First-principles data

Within r2SCAN meta-GGA, CaZn2Sb2 (P-3m1) is found to have a G of 20 GPa and a Young's modulus of elasticity of 53 GPa.

Within r2SCAN meta-GGA, the neutral nitrogen vacancy (VN) in alpha-NaFeO2-type SrHfN2 (R-3m) (at the N-rich extreme) is found to have an E_form of 2.61 eV.

Within HSE06 hybrid DFT, BaSrInSbO6 (F-43m) is found to have a calculated E_gap of 2.89 eV.

CaZn11(210) (I41/amd) was studied in r2SCAN meta-GGA, where its work function φ equals 4.06 eV.

monoclinic LaBiOS2 was studied in HSE06 hybrid DFT, where its calculated E_gap equals 1.25 eV. Experiment gives LaBiOS2 (layered BiS2-type, P4/nmm) a band gap of 1.1 eV (ceramic, 300 K, ultraviolet photoemission).

Zr3GeN2 (P63/mmc) was studied in HSE06 hybrid DFT, where its calculated E_gap equals 0.00 eV.

Within r2SCAN meta-GGA, ordered Ta0.5Nb0.5C (R-3m) is found to have a mass per unit volume of 11.06 g/cm³, an energy relative to competing phases of 18 meV per atom, an E_coh of 8.05 eV per atom and a total DOS at the Fermi energy of 0.33 per eV per atom.

ZnBeO2 (I-42d) was studied in a search for surface states (r2SCAN) (remark: may differ on a face or cut of like energy), where its calculated extension of empty surface states into the gap from the conduction band edge equals 0.00 eV, its calculated energy by which filled surface states extend into the bandgap equals 0.09 eV and its calculated total in-gap energy width of surface states equals 0.09 eV.

Within r2SCAN meta-GGA, Co11Ga24Al (I4/mmm) is found to have an average volume per atom of 14.9 Å^3/atom.

YRe2 (P63/mmc) was studied in r2SCAN+rVV10, where its average volume per atom equals 18.4 Å^3/atom.

cobalt(II) tellurite (Pnma) was studied in HSE06 hybrid DFT, where its calculated E_gap equals 3.86 eV.

PbSb2O6-type strontium metaantimonate was studied in r2SCAN meta-GGA, where its proportion of the equilibrium crystal habit covered by {0001} faces equals 10.7 %.